First-principles data

a (110)-oriented zinc-blende ZnS surface (F-43m, no. 216) (7.6 Å thick) was studied in PBE+D3(BJ), where its VBM depth below vacuum equals 6.05 eV. In experiments on it, the ionisation energy is 7.5 eV ((110) face, photoemission).
A (110)-oriented film of LiCl (~7 Å thick, outermost Li replaced by Cu) was studied in PBE, where its VBM depth below vacuum equals 5.32 eV.
The (100) surface of rutile GeO2 (P42/mnm) (11.2 Å film) was studied in PBE, where its VBM depth below vacuum equals 8.32 eV.
The (110) surface of YSc2N3 (I4/mmm) (6.9 Å film) was studied in HSE06, where its VBM depth below vacuum equals 3.66 eV.
a (10-10)-oriented Ga3Al3As2PSb3 surface (P31m, no. 157) (6.3 Å thick) was studied in PBEsol+D3, where its VBM depth below vacuum equals 5.09 eV.
The (110) surface of Sr2SeS (P4/mmm) (9.3 Å film) was studied in HSE06@PBE, where its VBM depth below vacuum equals 5.19 eV.
Within PBEsol, a (001)-oriented rock-salt RbBr surface (Fm-3m, no. 225) (10.2 Å thick) is found to have a VBM depth below vacuum of 5.85 eV.
a (100)-oriented θ-Al2O3 surface (5.8 Å thick) was studied in PBE, where its VBM depth below vacuum equals 6.99 eV.
Within revPBE+D3(BJ), a (111)-oriented film of SrF2 (~10 Å thick, outermost F replaced by H) is found to have a VBM depth below vacuum of 5.52 eV.
Within HSE06@PBE, the (0001) surface of beta-Ge3N4 (P63/m) (4.6 Å film) is found to have a VBM depth below vacuum of 6.91 eV.
Within PBEsol, the (11-20) surface of CdSiCTe (P3m1) (7.7 Å film) is found to have a VBM depth below vacuum of 4.70 eV.
The (10-11) surface of TiO2 (P3121) (3.9 Å film) was studied in PBEsol, where its VBM depth below vacuum equals 7.47 eV. In the lab, TiO2 (phase not stated) shows an ionisation energy of 7.3 eV.
a (11-20)-oriented InAlN2 surface (R3m, no. 160) (8.3 Å thick) was studied in HSE06@PBE, where its VBM depth below vacuum equals 5.91 eV.
Within HSE06, a (100)-oriented ZrO2 surface (Pca2_1, no. 29) (10.6 Å thick) (remark: doubtful: the cells may differ in a second way, such as a distortion that only some of them made, so their differences needn't come from the stated change) is found to have a VBM depth below vacuum of 8.14 eV.
Within r2SCAN, a (010)-oriented Ag2S surface (Cmcm, no. 63) (6.9 Å thick) is found to have a VBM depth below vacuum of 6.11 eV.
A (110)-oriented film of GaAlN2 (~8 Å slab cut parallel to the {100} planes of the cubic parent structure) was studied in PBEsol, where its VBM depth below vacuum equals 4.40 eV.
Within HSE03, a (10-10)-oriented ScGaN2 surface (R-3m, no. 166) (5.4 Å thick) (remark: doubtful: the cells may differ in a second way, such as a distortion that only some of them made, so their differences needn't come from the stated change) is found to have a VBM depth below vacuum of 3.95 eV.
Within PBE, a sheet of BiSbSeTe2 is found to have a VBM depth below vacuum of 5.20 eV.
A (001)-oriented film of PbSe (~9 Å thick, outermost Pb replaced by Mg) was studied in WC, where its VBM depth below vacuum equals 4.99 eV.
A two-dimensional (2D) nanosheet of rhombohedral MoS2 (3L) was studied in r2SCAN+D3(BJ) (remark: doubtful), where its VBM depth below vacuum equals 5.55 eV. When MoS2 (2H monolayer, P63/mmc) is measured, the ionisation energy is 6.02 eV (monolayer, UPS).
A sheet of 4H-SnS2 (P63mc) (1 layer) was studied in LDA, where its VBM depth below vacuum equals 6.87 eV. Measurements on SnS2 (P-3m1) find an ionisation energy of 6.44 eV (single crystal, 300 K, slight surface contamination, possible band bending, XPS).
a (11-20)-oriented GeSi2 surface (P-3m1, no. 164) (7.8 Å slab, dangling bonds saturated with H) was studied in LDA, where its VBM depth below vacuum equals 4.71 eV.
Within LDA, a (110)-oriented zinc-blende GaAs surface (F-43m, no. 216) (12.2 Å thick) is found to have a VBM depth below vacuum of 5.07 eV. In experiments on it, the ionisation energy is 5.4 eV (single crystal, (110) face, cleaved surface, photoelectric yield spectra).
A two-dimensional (2D) nanosheet of 3R-MoTe2 (4L) was studied in LDA (remark: doubtful), where its VBM depth below vacuum equals 4.97 eV. In the lab, MoTe2 (P63/mmc) shows an ionisation energy of 4.9 eV ((0001) face, photoemission).
Within r2SCAN, a (110)-oriented ScAlN2 surface (P4/mmm, no. 123) (17.2 Å thick) is found to have a VBM depth below vacuum of 3.75 eV.
A two-dimensional (2D) nanosheet of GeBiSbTe4 (R3m, no. 160) (1L) was studied in HSE06@PBE (remark: doubtful), where its VBM depth below vacuum equals 4.75 eV.
Within PBEsol, the (11-20) surface of BaHfO2 (R3m) (7.3 Å film) is found to have a VBM depth below vacuum of 2.30 eV.
Within PBEsol, the (010) surface of Ge2Sb2Te5 (Cm) (12.0 Å film) is found to have a VBM depth below vacuum of 4.47 eV.
The (11-20) surface of In2NSb (R3m) (3.9 Å film) was studied in RPBE, where its VBM depth below vacuum equals 4.63 eV.
a (11-20)-oriented MgGeN2 surface (P3m1, no. 156) (4.8 Å thick) was studied in HSE06@PBE, where its VBM depth below vacuum equals 6.08 eV.
Within PBE0@PBE, the (001) surface of GeSiO4 (P21) (21.4 Å film) is found to have a VBM depth below vacuum of 9.91 eV.
Within HSE06@PBE, a (110)-oriented zinc-blende GaP surface (15.6 Å thick) is found to have a VBM depth below vacuum of 5.75 eV. When it is measured, the ionisation energy is 6.01 eV ((110) face).